First-principles data

1. trigonal zinc hafnium nitride (ZnHfN2) in P3m1, #156, (11-20) facet, 9.7 Å film: HSE12 calculated band gap 3.4 eV
2. rhombohedral MgY2GeO6 (11-20) surface in R-3, #148, 5.4 Å film: HISS calculated band gap 5.6 eV
3. orthorhombic HfTi3V2Si4Ge2 in Pmm2, #25: GGA-PBEsol calculated band gap 0.0 eV
4. orthorhombic InS: GGA-PBEsol calculated band gap 0.8 eV [measured: band gap = 1.9 eV (single crystal, 300 K, optical measurements)]
5. BaSr2Zn in P4/mmm: GGA-PBEsol calculated band gap 0.0 eV
6. HfCoGe in P-62m: PBEsol+DMFT calculated band gap 0.0 eV
7. triclinic barium selenide (Ba2Se3) in P-1, #2: HISS calculated band gap 2.4 eV
8. cubic intermetallic ScAgZnAl (110) surface in F-43m, #216, 6.8 Å film: HSE calculated band gap 0.0 eV
9. rhombohedral intermetallic Pd2AuSn4 (0001) surface in R-3m, #166, 9.2 Å film: r2SCAN+rVV10 calculated band gap 0.0 eV
10. intermetallic Sr2Rh, (111) slab, about 8 Å thick, with Na for the outermost Sr: HSE (remark: doubtful: the k-mesh, or the interpolation on it, may be too coarse) calculated band gap 0.5 eV
11. orthorhombic intermetallic HfPtPd2 (001) surface in Cmcm, #63, 4.6 Å film: HSE calculated band gap 0.0 eV
12. monoclinic RhBi2 (010) surface, 6.8 Å film: HSEsol+SOC (remark: doubtful: the gap is so narrow that the bands may be crossed or inverted) calculated band gap 0.0 eV [measured: bulk RhBi2 (phase not stated): band gap = 0 eV (a metal, no gap)]
13. tetragonal Rb2TeAt6 (101) surface in I4/m, #87, 20.2 Å film: HSEsol calculated band gap 1.7 eV
14. tetragonal intermetallic RhPd3 (100) surface in I4/mmm, #139, 3.9 Å film: HSE calculated band gap 0.0 eV
15. hexagonal intermetallic Mn5Co (10-10) surface in P-62m, #189, 3.7 Å film: GGA-PBEsol (remark: doubtful) calculated band gap 0.0 eV
16. rhombohedral LaAuSTe in R-3m, #166, free-standing 2D crystal, 2 layers: HSE06+D3(BJ) (remark: doubtful) calculated band gap 0.3 eV
17. rhombohedral intermetallic Sr2IrZn (11-20) surface in R3m, #160, 10.8 Å film: HSE calculated band gap 0.0 eV
18. MoPt2 in Immm, (100) surface, 5.5 Å film: HSEsol+SOC calculated band gap 0.0 eV
19. monoclinic tantalum tungsten molybdenum sulfide (Ta2WMo2S10) in Cm, #8: r2SCAN+D3(BJ) calculated band gap 0.0 eV
20. Y3Rh2Sn in P4/mmm, (101) surface, 9.7 Å film: vdW-DF-cx calculated band gap 0.0 eV
21. rhombohedral mercury zinc telluride (Hg2Zn3Te5) in R3m, #160: r2SCAN+D3(BJ) calculated band gap 0.5 eV
22. hexagonal silver tin antimonide (Ag6SnSb) in P-6m2, #187: GGA-PBEsol calculated band gap 0.0 eV
23. tetragonal cadmium mercury sulfide (CdHgS2) in I-42d, #122: r2SCAN+SOC calculated band gap 0.6 eV
24. orthorhombic intermetallic ZrPtPd2 in Cmcm, #63: HSE calculated band gap 0.0 eV
25. tetragonal intermetallic RuPtNi2 (100) surface in I-4m2, #119, 7.3 Å film: HSE calculated band gap 0.0 eV
26. monoclinic intermetallic Ni2Cu3Al4In in Cm, #8: HISS calculated band gap 0.0 eV
27. trigonal intermetallic AuCu5Sn6 (11-20) surface in P-31m, #162, 10.8 Å film: r²SCAN calculated band gap 0.0 eV
28. As3SbSe2Te4 in Cm: r2SCAN+D3(BJ) (remark: doubtful: the cell's symmetry or starting geometry may have kept it from a lower structure) calculated band gap 0.3 eV
29. monoclinic Sn2SSe3 in Cm, #8: HSE06+D3 calculated band gap 1.5 eV
30. intermetallic PtPdCu2, (110) slab, about 8 Å thick, with Au for the outermost Cu: HSEsol calculated band gap 0.0 eV
31. YAuSi in P63mc: MVS calculated band gap 0.0 eV
32. monoclinic zirconium titanium carbide (Zr2Ti2C3) in C2/m, #12: MS-B86bl calculated band gap 0.0 eV